Computed values

Formula & Symmetry & Case & Theory & Remark & Result & observed \\
\hline
ScAgZnAl & F$\bar{4}$3m & - & LDA & - & atomic volume 16 Å3/atom & - \\
LaCu4In & Cmmm & - & PBEsol & without LO-TO splitting & ω$_{max}$(Γ) 232 cm^-1 & - \\
LaAgSSe & R$\bar{3}$m & - & MACE-MPA-0 (machine-learned potential) & doubtful: the cell is unstable against strain in DFT & Hill-averaged shear modulus G$_H$ 13.09 GPa; Young's modulus (Voigt–Reuss–Hill average) 36.42 GPa; single-crystal elastic constant C11 84.19 GPa; single-crystal elastic constant C12 48.32 GPa; single-crystal elastic constant C13 40.89 GPa; single-crystal elastic constant C33 74.59 GPa & - \\
AgHTe & P2$_1$/m & - & vdW-DF3-opt2 & - & atomic volume 20 Å3/atom & - \\
VRu2Zn & P4/mmm & at 8 GPa & r2SCAN & - & atomic volume 13 Å3/atom & - \\
Cs2PoI6 & I4/m & +3% biaxial strain in the (001) plane & r2SCAN & - & atomic volume 49 Å3/atom & unstrained Cs2PoI6 (Fm-3m): volume = 45.52 Å³/atom (diffraction) \\
ordered Mg$_{0.5}$Hg$_{0.5}$Te & P$\bar{4}$m2 & - & BLYP & - & minimum optical phonon frequency ω$_{min}$ at the Γ point (imaginary modes negative) 28.63 cm^-1 & - \\
Cs$_2$PbBr$_6$ & Fm$\bar{3}$m & on the lattice of Cs2TiBr6 & LDA & - & theoretical minimum vertical band gap 0.337 eV & - \\
LaYMgAl & Imm2 & - & PET-OMat-S (machine-learned potential) & - & largest normal-mode wavenumber at the simulation cell's Brillouin-zone center 218.0 cm^-1 & - \\
LaYGa2Si2 & P-3m1 & on the lattice of LaYGa2Al2 & HSE06 & - & theoretical electronic band gap 0.0 eV & - \\
zinc-blende GaN & F-43m & - & optPBE-vdW & - & theoretical electronic band gap 1.5 eV & band gap = 3.23 eV (cubic, 300 K) \\
Ca$_2$ScO$_3$Cl & P4/nmm & - & r²SCAN+D3(BJ)-ATM & - & atomic volume 15 Å3/atom & - \\